DFT results

| Compound | Symmetry | Case | Theory | Result | lab value |
|---|---|---|---|---|---|
| V2Pt3 | Immm, #71 | under an applied pressure of 1.5 GPa | r²SCAN | lattice constant a 2.705 Å; lattice constant b 3.819 Å; lattice constant c 13.79 Å; density 16.01 g/cm³; mean distance to the nearest neighbour 2.659 Å; shortest distance from Pt to its first shell of neighbours 2.652 Å | - |
| Na2AgF3 | P-3m1, #164 | - | HSE | lattice constant a 3.319 Å; lattice constant c 8.477 Å; density 4.329 g/cm³; mean distance to the nearest neighbour 2.349 Å | - |
| In2Ga5PAs6 | R3m, #160 | - | r²SCAN | lattice constant a 4.071 Å; lattice constant c 70.17 Å; density 5.237 g/cm³; mean distance to the nearest neighbour 2.466 Å | - |
| LuPd3Au | P1, #1 | - | r²SCAN | lattice constant a 4.108 Å; lattice constant b 4.958 Å; lattice constant c 5.024 Å; density 13.50 g/cm³; mean distance to the nearest neighbour 2.815 Å | - |
| Mn3Ir | I4/mmm, #139 | +2.4% (001) biaxial strain | GGA-PBEsol | lattice constant a 3.658 Å; lattice constant c 13.97 Å; density 12.68 g/cm³; mean distance to the nearest neighbour 2.511 Å; shortest distance from Ir to its first shell of neighbours 2.523 Å; longest distance from Ir to its first shell of neighbours 2.587 Å | unstrained Mn3Ir (L12 (AuCu3 type), Pm-3m): density 11070 kg/m³ |
| SrBiFeNbO6 | R3, #146 | - | r²SCAN | lattice constant a 5.771 Å; lattice constant c 13.71 Å; density 6.818 g/cm³; mean distance to the nearest neighbour 2.063 Å; shortest distance from O to its first shell of neighbours 1.899 Å; longest distance from O to its first shell of neighbours 2.197 Å | - |
| ordered GeTe0.5Se0.5 | P4/mmm, #123 | uniaxial strain ∥ [110]: +0.5% | r2SCAN+rVV10 | lattice constant a 4.097 Å; lattice constant c 5.782 Å; density 6.019 g/cm³; mean distance to the nearest neighbour 2.890 Å; shortest distance from Te to its first shell of neighbours 2.890 Å; longest distance from Te to its first shell of neighbours 2.905 Å | - |
| LiCa2AgCl6 | R3, #146 | - | HSE | lattice constant a 6.821 Å; lattice constant c 18.62 Å; density 2.707 g/cm³; mean distance to the nearest neighbour 2.619 Å; shortest distance from Ag to its first shell of neighbours 2.654 Å; longest distance from Ag to its first shell of neighbours 3.009 Å | - |
| NiFe2Se4 | C2/m, #12 | -1.5% (001) biaxial strain | r²SCAN | lattice constant a 12.76 Å; lattice constant b 3.453 Å; strain normal to the (001) plane 0.574 % | NiFe2Se4 (C2/m): b = 3.54 Å (X-ray diffraction, on the paper's own axes) |
| FeTi2S4 | Fd-3m, #227 | under an applied pressure of 2 GPa | GGA-PBEsol | lattice constant a 9.799 Å; density 3.951 g/cm³; mean distance to the nearest neighbour 2.241 Å; shortest distance from Fe to its first shell of neighbours 2.168 Å; longest distance from Fe to its first shell of neighbours 2.169 Å; change in volume -1.895 % | FeTi2S4 (heideite, C2/m) at ambient pressure: density 3.95 g/cm³ |
| U2BiN2 | I4/mmm, #139 | - | GGA-PBEsol | lattice constant a 3.853 Å; lattice constant c 12.32 Å; density 12.95 g/cm³; mean distance to the nearest neighbour 2.456 Å; shortest distance from N to its first shell of neighbours 2.231 Å; longest distance from N to its first shell of neighbours 2.231 Å | a = 3.929, c = 12.548 Å (diffraction) |
| HfFe4Pd | F-43m, #216 | - | r²SCAN | lattice constant a 6.904 Å; density 10.26 g/cm³; mean distance to the nearest neighbour 2.580 Å | - |